Computed values

Formula  Space group  System  Theory  Remark  Result  experimental value
delafossite ScAgO$_2$  -  -  DD-r2SCANH with spin-orbit coupling  -  calculated E$_g$ 4.0 eV  optical gap 3.8 eV (powder, diffuse reflectance)
LaEuAl4  F-43m  -  r2SCAN meta-GGA  -  E$_f$ -0.5 eV atom⁻¹  -
(001) CuCaAs surface  P4/nmm  -  r2SCAN meta-GGA  -  workfunction 1.8 eV  -
half-Heusler TbNiSb  F-43m  -  r2SCAN meta-GGA  4f moments left out  net magnetic moment μ 0.0 Bohr magnetons per atom  -
Sr2PdPt  Fm-3m  (110) surface  GGA-PBE  -  workfunction 2.9 eV  -
CuAlSe$_2$ (copper aluminum diselenide)  Pmc2$_1$  (010)-oriented surface  r2SCAN+rVV10  -  semilocal ionization energy 4.89 eV; E$_{vac}$ − E$_{CBM}$ (semilocal DFT) 3.41 eV  -
SnS containing 10^18.8 Tl atoms/cm³, grown at 300 °C and anion richness 1 (0 = anion-poor, 1 = anion-rich)  -  -  VASP (PBEsol with hybrid band edges)  an upper limit  log10 of the number of compensating elementary charges per cm³ 12  -
BePb$_6$I$_{14}$  R3  -  r2SCAN+rVV10  -  cell volume per atom 42 Å³ per atom  -
(111) PdYPo surface  F-43m  -  r2SCAN+rVV10  -  surface energy σ 0.5 J m⁻²  -
CeSiO$_4$ (cerium(IV) silicate)  I4$_1$/amd  -  r2SCAN meta-GGA  -  mass per unit volume 5.06 g/cm^3; energy above the lowest-energy combination of other phases 22 meV per atom; cohesion energy 6.68 eV atom⁻¹  -
Zn$_3$K$_2$S$_4$  P-4m2  -  HSE06 hybrid DFT  -  calculated E$_g$ (direct) 2.89 eV  Zn3K2S4 (P2/c): band gap 3.7 eV (powder, diffuse reflectance)
sulvanite-type copper tantalum telluride  -  gap: HSE06  the Bethe-Salpeter equation (on r2SCAN's bands)  -  lowest singlet exciton binding energy from the Bethe–Salpeter equation 0.154 eV; E(first bright exciton) − E(S$_1$) 24 meV; total oscillator strength of the first bright excitonic transition 0.15 per nm³; f$_{osc}$ (first bright exciton, optimal polarization) 0.1 per nm³  -